1. zinc-blende ZnS (No. 216), at 1.5 GPa: PET-OMAD-S+D3(BJ) (machine-learned potential) volume 18 Å³ per atom [measured: ZnS (F-43m) at ambient pressure: volume = 20.51 Å³/atom (diffraction)]
2. AlB2-type TiB2 (P6/mmm), -2.4% uniaxial strain along [1-100]: GGA-PBEsol lowest q = 0 optical phonon frequency ν_opt (minus sign if imaginary) 519.4 1/cm, electron-phonon coupling strength λ 0.103, electron mean free path λ (300 K) 43.90 nm
3. C15 LaRu2 (Fd-3m): SCAN volume 19 Å³ per atom [measured: volume = 19.49 Å³/atom (diffraction)]
4. wurtzite GaN (No. 186), under biaxial strain of -0.75% in the (0001) plane: PBEsol+D3 total energy per atom referenced to zero strain 2.041 meV per atom, average in-plane normal stress (+ tensile, − compressive) -3.336 GPa
5. MgCN2 (No. 166): GW (G₀W₀@PBEsol) calculated minimum direct energy gap 6.594 eV
6. galena (PbS): B3LYP calculated energy band gap 1.5 eV [measured: band gap = 0.39 eV (300 K)]
7. alpha′-Ag3In (No. 221), at 7.5 GPa: rev-vdW-DF2 (remark: doubtful) near-Fermi-level density of states (DOS, window half-width ≈ 0.2 eV) 0.273 states/eV per atom
8. zinc-blende GaSb (No. 216), under biaxial strain of +1.5% in the (110) plane: PET-OMAD-S (machine-learned potential) volume 29 Å³ per atom
9. NbRuN (No. 129): TPSS (remark: doubtful: it includes the strain energy of another functional's geometry) ΔHf -0.6 eV per atom
10. LuAg (No. 221): GGA-PBEsol intrinsic resistivity at 300 K 14 μΩ-cm
11. Al (No. 225), under biaxial strain of +1% in the (110) plane: RPBE (remark: doubtful: the k-mesh, or the interpolation on it, may be too coarse) total energy per atom referenced to zero strain 1.136 meV per atom, average in-plane normal stress (+ tensile, − compressive) 1.449 GPa
12. InAlN2 (No. 26): GGA-PBE hole effective mass (harmonic mean over directions) 0.518 mₑ
13. zinc-blende AlAs (No. 216), +1% uniaxial strain parallel to [001]: r²SCAN volume 23 Å³ per atom [measured: unstrained AlAs (F-43m): volume = 22.67 Å³/atom (diffraction)]
14. B4AsN3 (No. 215): GFN1-xTB (tight binding) enthalpy of mixing ΔH_mix from the F-43m end members BN and BAs 572.0 meV per atom
15. D022 TaAl3: LDA volume 15 Å³ per atom [measured: volume = 15.75 Å³/atom (293 K, diffraction)]
16. Ga2AlN3 (No. 119), under biaxial strain of +0.5% in the (001) plane: GGA-PBEsol volume 11 Å³ per atom
17. B32 LiGa: optB86b-vdW aggregate compressional wave velocity VP 4.356 km s⁻¹, shear sound speed (polycrystalline) 2.552 km s⁻¹, Debye temperature derived from elastic moduli 341.7 K
18. In2AlSb3 (No. 119): PET-OMAD-S (machine-learned potential) volume 33 Å³ per atom
19. L12 TiPd3: GGA-PBE volume 15 Å³ per atom [measured: volume = 13.94 Å³/atom (diffraction)]
20. NaInO2 (R-3m): GGA-PBEsol (remark: doubtful) lattice thermal conductivity in the c direction at 300 K 4.673 W/(m K)
21. CaMg2Sb2 (No. 164), -1.5% biaxial strain in (0001), no Poisson relaxation: GGA-PBEsol electron effective mass m* 0.30 mₑ
22. Cu (No. 225), uniaxial [111] strain of +3%, laterally clamped: GGA-PBEsol (ρλ)_ab 6.644 10⁻¹⁶ Ω m², ρ × λ parallel to the c axis 6.710 10⁻¹⁶ Ω m², total energy per atom referenced to zero strain 8.044 meV per atom, uniaxial stress (tension positive) 7.499 GPa
23. RuCuAl2 (P4/mmm): r²SCAN lowest q = 0 optical phonon frequency ν_opt (minus sign if imaginary) 147.8 1/cm, ρab (phonon-limited, 300 K) 7.910 μΩ-cm, phonon resistivity ρph parallel to c at T = 300 K 10.81 μΩ-cm, electron-phonon coupling strength λ 0.291, electron mean free path λ (300 K) 17.02 nm
24. NbMoN (P3m1): r²SCAN ρab (phonon-limited, 300 K) 44.62 μΩ-cm, phonon resistivity ρph parallel to c at T = 300 K 31.73 μΩ-cm, electron-phonon coupling strength λ 1.573, electron mean free path λ (300 K) 1.792 nm